Computed values

RbH2I3 (P-1) was studied in r2SCAN+rVV10, where its enthalpy of formation equals -0.55 eV per atom.
Within DFT (r2SCAN), CoPt5 (Cmmm) is found to have an enthalpy of formation of -0.11 eV per atom.
Within r2SCAN+rVV10, BaSrZn (P4/nmm) is found to have an enthalpy of formation of -0.13 eV per atom.
Within DFT (r2SCAN), CuHg2GaS4 (I-4) is found to have an enthalpy of formation of -0.46 eV per atom.
A configurationally random alloy of (Ni0.25Rh0.75)2Ge (Pnma) was studied in DFT (r2SCAN), where its enthalpy of formation equals -0.41 eV per atom.
Within DFT (r2SCAN), MgSeO3·2H2O (P21/c) is found to have an enthalpy of formation of -1.40 eV per atom.
BaVOF4 (Fdd2) was studied in r2SCAN+U, where its enthalpy of formation equals -3.49 eV per atom.
EuNi2Ge2 (I4/mmm) was studied in DFT (r2SCAN), where its enthalpy of formation equals -0.60 eV per atom.
Within DFT (r2SCAN), ThP2 (Pnma) is found to have an enthalpy of formation of -1.24 eV per atom.
A configurationally random alloy of AlSbP (P fraction 0.636) (F-43m) was studied in r2SCAN+rVV10, where its enthalpy of formation equals -0.50 eV per atom.
BaSrGa (I4mm) was studied in r2SCAN+rVV10, where its enthalpy of formation equals -0.31 eV per atom.
Within r2SCAN+rVV10, a configurationally random alloy of Sc2Te2.25S0.75 (Fddd) is found to have an enthalpy of formation of -1.60 eV per atom.
scheelite-type SrZnF4 was studied in DFT (r2SCAN), where its enthalpy of formation equals -3.40 eV per atom.
Within DFT (r2SCAN), Mg3TeO6 (R-3) is found to have an enthalpy of formation of -2.34 eV per atom.
A random alloy of LaPd0.25Ni0.75Ge2 (Cmcm) was studied in DFT (r2SCAN), where its enthalpy of formation equals -0.83 eV per atom.
A configurationally random alloy of ZnMgO (Zn fraction 0.75) (P63mc) was studied in DFT (r2SCAN), where its enthalpy of formation equals -1.95 eV per atom.
Within r2SCAN+U, CrTi2O5 (P-1) is found to have an enthalpy of formation of -2.97 eV per atom.
TiNb3S6 (P6322) was studied in DFT (r2SCAN), where its enthalpy of formation equals -1.47 eV per atom.
Within DFT (r2SCAN), Ti3C2N (Immm) is found to have an enthalpy of formation of -1.34 eV per atom.
BaCuF4 (Cmc21) was studied in DFT (r2SCAN), where its enthalpy of formation equals -3.04 eV per atom.
V8O15 (P-1) was studied in r2SCAN+U, where its enthalpy of formation equals -2.48 eV per atom. Measurements on V8O15 (P-1) find a formation enthalpy of -5490 kJ/mol (powder, 298.15 K, combustion calorimetry).
A configurationally random alloy of GdV0.375Al0.625O3 (Pnma) was studied in r2SCAN+U, where its enthalpy of formation equals -3.49 eV per atom.
SbP5 (Cm) was studied in r2SCAN+rVV10, where its enthalpy of formation equals 0.10 eV per atom.
Tl2CuCl2F2 (Cmce) was studied in r2SCAN+rVV10, where its enthalpy of formation equals -1.50 eV per atom.
Within DFT (r2SCAN), a configurationally random alloy of TaNbO5 (C2/c) is found to have an enthalpy of formation of -2.99 eV per atom.
Within r2SCAN+rVV10, BiSiSe3 (R-3) is found to have an enthalpy of formation of -0.48 eV per atom.
Within DFT (r2SCAN), a random alloy of Be0.967V0.033Te (F-43m) is found to have an enthalpy of formation of -0.45 eV per atom.
Within r2SCAN+rVV10, As4Se3 (R-3m) is found to have an enthalpy of formation of -0.06 eV per atom.
CoP3 (Im-3) was studied in DFT (r2SCAN), where its enthalpy of formation equals -0.51 eV per atom. As measured, it has a formation enthalpy of -48.9 kcal/mol, or -0.53 eV/atom (298 K).
Within r2SCAN+U+rVV10, CoMn2O6 (P-31m) is found to have an enthalpy of formation of -1.44 eV per atom.
Within DFT (r2SCAN), ZnCoPdO4 (Imma) is found to have an enthalpy of formation of -1.08 eV per atom.
Within DFT (r2SCAN), a configurationally random alloy of Ti2In0.5Ga0.5N (P63/mmc) is found to have an enthalpy of formation of -1.26 eV per atom.